Calculated properties

Bi4Si3O12 [I-43d]
functional: hybrid DFT (HSE06)
theoretical least direct gap: 5.46 eV
theoretical band gap with spin-orbit coupling: 4.82 eV
density: 6.65 g/cm³
energy above competing phases: -32 meV/atom
experiment: optical gap = 4.35 eV (single crystal, transmission cut-off wavelength), density = 6.6 g/cm³ (eulytite, 298 K, specific gravity)